We ran DFT (PBEsol) on InGaAl2O6 (R3) and found that its theoretical E$_{gap}$ is 3.1 eV.

When a (001) slab of RbF (Fm$\bar{3}$m) (13.7 Å thin film) is calculated with DFT (PBEsol) (remark: doubtful), the theoretical minimum direct band gap is 5.822 eV. Measurements on bulk RbF (Fm-3m) find a band gap of 10.3 eV.